Within GGA-PBEsol, a nanosheet of antimony selenide is found to have an ionization potential of 5.16 eV. Within GGA-PBE, Fe7Ga5BSi2 [Pmma] is found to have a net magnetic moment of 0.00 μB per atom. Within SevenNet-l3i5 (machine-learned potential), TiMo2B6 [#166] is found to have a volume of 8.7 Å³ per atom. Within DFT-LDA, L12 Ni3Au is found to have a volume of 11.8 Å³ per atom. CuBiTeSe [#26] (+2% biaxial strain in the (100) plane) was studied in GGA-PBE, where its calculated band gap equals 0.00 eV. Within GGA-PBE, ZrTa2 [#139] is found to have a volume of 19.8 Å³ per atom. Within GGA-PBE, LaSc2S4Br [#123] is found to have an elastic constant C13 of 33.36 GPa, an elastic constant C33 of 73.68 GPa, an elastic constant C44 of 6.78 GPa, a Poisson's ratio (Hill average) of 0.371, a longitudinal speed of sound in a polycrystal of 4.952 km/s and a transverse speed of sound in a polycrystal of 2.240 km/s. Within PET-OMat-S (machine-learned potential), Mn2Fe3Co3 [Pmm2] is found to have a formation energy of 0.03 eV per atom. Within revPBE, MoSi2-type AlAu2 is found to have a lowest optical phonon at the zone centre (negative if imaginary) of 89.75 cm⁻¹. Ti2Si3C5 [P3m1] was studied in DFT-LDA, where its volume equals 11.0 Å³ per atom. Within PET-OMAD-S (machine-learned potential), InGa4Sb3As2 [#160] is found to have a bulk modulus of 51 GPa. cobalt aluminide [#166] (+1.5% uniaxial strain along [11-20]) was studied in GGA-PBEsol, where its calculated band gap equals 0.00 eV. When unstrained CoAl (Pm-3m) is measured, the band gap is 0 eV (metallic, no gap). MoReTe4 [#187] was studied in optB88-vdW, where its net magnetic moment equals 0.07 μB per atom. Within GGA-PBEsol, Fe2Co3Ni3 [#166] is found to have a net magnetic moment of 1.54 μB per atom. cubic perovskite SrNbO3 [Pm-3m] was studied in GGA-PBEsol, where its volume equals 12.9 Å³ per atom. Measurements on SrNbO3 (Pnma) find a volume of 13.07 Å³/atom (diffraction). Ti2CO2 [#119] was studied in r²SCAN, where its volume equals 12.8 Å³ per atom. Within PBE+D3(BJ), 4H-Ag [P63/mmc] (+1.5% shear strain between [0001] and [11-20]) (remark: doubtful: the differences between the cells may be largely numerical noise or rounding) is found to have a density of states within about 0.2 eV of the Fermi level of 0.276 states/eV per atom. rock-salt cerium monosulfide was studied in GGA-PBE, where its bulk modulus equals 86 GPa. In the lab, it shows a bulk modulus of 82 GPa. Within GGA-PBEsol, HfN [P63/mmc] (+2.4% uniaxial strain along [0001]) (remark: doubtful) is found to have a mean Fermi velocity of 5.125 10⁵ m/s. ordered Si0.5Ge2.5N4 [#6] (-1.5% biaxial strain in the (001) plane) was studied in r²SCAN, where its volume equals 11.8 Å³ per atom. strontium magnesium tungstate [#87] (+2% biaxial strain in the (001) plane) was studied in GGA-PBE (remark: without LO-TO splitting), where its highest zone-center phonon frequency equals 802 cm⁻¹. Measurements on unstrained Sr2MgWO6 (I4/m) find a highest zone-centre phonon of 857 cm⁻¹ (powder, Raman). Within PET-OMat-S (machine-learned potential), Li2HgPb [#194] is found to have a volume of 24.7 Å³ per atom. Be3MnAu3Cd [#146] was studied in r²SCAN, where its net magnetic moment equals 0.00 μB per atom. Within r²SCAN, Sc3YBN5 [#160] is found to have a calculated band gap of 0.33 eV.